Simulation summary

1. NbWRu6Si4 [I4/mmm, #139], [001] axis strained uniaxially by -0.5%: HISS mean density of states in a window of roughly ±0.4 eV centred on E_F 0.324 states/eV per atom
2. Ba2Cd2Au4ZnAg [C222, #21]: r²SCAN transverse elastic wave velocity in the polycrystal 1.131 km s⁻¹, elastic Debye temperature θ_D 130.9 K
3. Ag3Au [P63/mmc, #194]: PET-OMAD-S (machine-learned potential) formation enthalpy 0.0 eV atom⁻¹
4. BiSbSe2Te [P21/m, #11]: rVV10 (remark: doubtful: the gap is so narrow that the bands may be inverted) hole conductivity effective mass (directional harmonic mean) 0.154 m_e
5. CuHg2GaSe4 [I-4, #82]: GGA-PBEsol Voigt–Reuss–Hill shear modulus 20.68 GPa, modulus of elasticity (Hill average) 55.66 GPa, single-crystal elastic constant C11 77.56 GPa, single-crystal elastic constant C12 52.59 GPa, single-crystal elastic constant C13 51.81 GPa, single-crystal elastic constant C33 73.58 GPa
6. RbNa2F3 [Immm, #71]: DFT-LDA formation enthalpy -3.0 eV atom⁻¹
7. CaGeP2 [I-42d, #122]: vdW-DF-C09 (remark: doubtful: it includes the strain energy of another functional's geometry) formation enthalpy -0.5 eV atom⁻¹
8. BaInGaTe4 [P-42m, #111]: GGA-PBEsol hole conductivity effective mass (directional harmonic mean) 0.267 m_e, Voigt–Reuss–Hill shear modulus 12.98 GPa, modulus of elasticity (Hill average) 32.88 GPa, single-crystal elastic constant C11 37.25 GPa, single-crystal elastic constant C12 14.79 GPa
9. Mg2Zn4S3Te3 [P3m1, #156]: PET-OMAD-S (machine-learned potential) Voigt–Reuss–Hill shear modulus 20.33 GPa, modulus of elasticity (Hill average) 54.01 GPa, single-crystal elastic constant C11 81.90 GPa, single-crystal elastic constant C12 39.16 GPa, single-crystal elastic constant C13 32.81 GPa, single-crystal elastic constant C33 99.80 GPa
10. orthorhombic NiGe [Pnma, #62], [001] axis strained uniaxially by +2%: HSEsol calculated band gap 0.0 eV
11. Cs2RuBr2Cl4 [I4/mmm, #139]: r²SCAN density 3.878 g/cc, mean nearest-neighbour distance 2.678 Å, a 7.486 Å, unit cell dimension c 10.21 Å, ⟨d_NN⟩ for Br 2.505 Å, ⟨d_NN⟩ for Cl 2.341 Å
12. monoclinic LaNbO4, [001] axis strained uniaxially by +1.6%: M11 calculated band gap 11.2 eV [expt.: unstrained LaNbO4 (monoclinic fergusonite, C2/c): band gap 4.35 eV (powder, UV-vis diffuse reflectance)]
13. rock-salt ScAs [Fm-3m]: r²SCAN a 5.484 Å, density 4.829 g/cc, mean nearest-neighbour distance 2.742 Å, average nearest-neighbor distance around As (CN = 6) 2.742 Å [expt.: a = 5.49 Å (rock-salt)]
14. AgCuAl2Te4 [I-4]: r²SCAN V/N 29 Å³ per atom
15. CsCl-type CsI [Pm-3m, #221]: vdW-DF V/N 50 Å³ per atom [expt.: volume 47.62 Å³/atom (diffraction)]
16. B19 VPt [Pmma, #51], [010] axis strained uniaxially by +0.8%: GGA-PBEsol (remark: without LO-TO splitting) highest Γ-point phonon frequency 264 cm-1
17. BaMgTl2Cl6 [R-3]: r2SCAN+rVV10+SOC formation enthalpy -2.0 eV atom⁻¹
18. Tl2SnPbBr6 [R3, #146]: SevenNet-l3i5 (machine-learned potential) formation enthalpy -1.0 eV atom⁻¹
19. ScAgGa2 [Fm-3m, #225]: GGA-PBEsol (remark: without LO-TO splitting) highest Γ-point phonon frequency 219 cm-1
20. LaYGaSi [F-43m, #216]: HSE12 lowest zone-centre optic mode frequency (negative when imaginary) 130.2 cm-1
21. YPdAs [F-43m, #216]: r²SCAN lowest zone-centre optic mode frequency (negative when imaginary) 144.6 cm-1, average lattice thermal conductivity at 300 K 4.368 W/m·K, mean phonon thermal conductivity κ_ph at 300 K, excluding phonon-isotope scattering 4.395 W/m·K
22. Pb2AlNbO6 [Fm-3m, #225], sheared by +2.4% between the [001] and [110] axes: PBEsol0 calculated E_g^dir 4.763 eV
23. Ba3Fe2S6 [I4/mmm, #139]: PET-OMat-S (machine-learned potential) (remark: not the ground state) bulk elastic modulus 42 GPa
24. CdBeSeTe [Pmm2, #25]: r2SCAN+D3(BJ)-ATM V/N 25 Å³ per atom
25. GeSiO4 [Cmmm], +1.5% shear strain between [001] and [100]: r²SCAN mean nearest-neighbour distance 1.802 Å, minimum distance from Si to its nearest neighbors 1.794 Å, maximum first-shell Si–neighbour separation r_max 1.795 Å
26. ScNi2Si2 [I4/mmm, #139]: GGA-PBEsol mean density of states in a window of roughly ±0.2 eV centred on E_F 0.700 states/eV per atom, Voigt–Reuss–Hill shear modulus 66.43 GPa, modulus of elasticity (Hill average) 174.6 GPa, single-crystal elastic constant C11 228.6 GPa, single-crystal elastic constant C12 88.61 GPa, single-crystal elastic constant C13 133.6 GPa
27. Ca2SiF8 [C2/m]: HSE (remark: doubtful: it includes the strain energy of another functional's geometry) formation enthalpy -3.7 eV atom⁻¹
28. Ta3WMo2 [P4/mmm, #123]: HSE12s lowest zone-centre optic mode frequency (negative when imaginary) 52.66 cm-1
29. B1 YN: vdW-DF (remark: without LO-TO splitting) highest Γ-point phonon frequency 170 cm-1
30. Sn3Ge [C2/m]: r²SCAN density 5.552 g/cc, mean nearest-neighbour distance 2.682 Å, a 16.64 Å, cell length b 4.477 Å, unit cell dimension c 7.759 Å, conventional unit cell angle β 117.5 deg
31. TaSiCSn [R3m, #160]: HSE calculated band gap 0.0 eV
32. Cd5SeTe4 [R3m, #160], biaxially strained by -2% in the (0001) plane: HSE calculated band gap 1.2 eV [expt.: unstrained Cd5SeTe4 (alloy, F-43m): band gap 1.43 eV (photoluminescence)]